3R-NbSe2: theory against experiment

Volume. Measurements give 21.62 Å³/atom (diffraction). Calculations give 23.17 Å³/atom with optPBE-vdW, 20.86 Å³/atom with PBE+D3(BJ), 22.03 Å³/atom with r2SCAN+D3(BJ), 21.75 Å³/atom with vdW-DF3-opt2, 25.08 Å³/atom with vdW-DF2, 21.5 Å³/atom with vdW-DF3-opt1, 20.51 Å³/atom with LDA, 21.32 Å³/atom with vdW-DF-cx, 23.58 Å³/atom with BEEF-vdW, 22.49 Å³/atom with r2SCAN+rVV10, 22.33 Å³/atom with r2SCAN+D3(BJ)-ATM, 24.28 Å³/atom with PBE, 22.28 Å³/atom with r2SCAN+D3 and 21.84 Å³/atom with rev-vdW-DF2.

Lattice constant c. Measurements give 18.88 Å (3R, phase reported at Nb excess x about 0.11). Calculations give 18.57 Å with PBE+D3(BJ) and 19.15 Å with r2SCAN+D3(BJ).

Lattice constant a. Experiment gives 3.45 Å (3R) and 3.459 Å (3R). Calculations give 3.458 Å with r2SCAN+D3(BJ) and 3.416 Å with PBE+D3(BJ).